Simulation summary

1. TiN (P-6m2, #187): MACE-MPA-0 (machine-learned potential) volume 9.8 Å³/atom [lab value: TiN (Fm-3m): volume 9.49 Å³/atom (diffraction)]
2. SnCdAsSb (R3m, #160): HSE06 (remark: without LO-TO splitting) highest zone-center phonon 233 cm-1
3. Sc2MgO (R3m, #160): r2SCAN+SOC density of states within about 0.2 eV of the Fermi level 0.731 states/eV per atom
4. ordered In0.5Al0.5Sb (P3m1, #156): PBEsol on HSE06 bands + SOC hole mobility at 300 K (in the basal plane) 1647 cm²/(V s), hole mobility at 300 K (along c) 394.4 cm²/(V s), hole mobility at 300 K (in the strained plane, on average) 1020 cm²/(V s), hole mobility at 300 K (normal to the strained plane) 1647 cm²/(V s) [lab value: In0.5Al0.5Sb (alloy, F-43m): hole mobility 80 cm²/(V s) (298 K); In0.5Al0.5Sb (alloy, F-43m): hole mobility 80 cm²/(V s) (298 K, p-type)]
5. AgAuMg2 (Fm-3m, #225), started as Fm-3m: LDA (remark: doubtful: it includes the strain energy of another functional's geometry) formation energy -0.46 eV/atom
6. Cs2SeSO5 (P1, #1): r²SCAN volume 24.2 Å³/atom
7. Au2MgS4 (I41/a, #88): optPBE-vdW volume 19.9 Å³/atom
8. Sc4La (I4/mmm, #139), +2.4% uniaxial strain along [001], other dimensions held: LDA density of states within about 0.2 eV of the Fermi level 1.906 states/eV per atom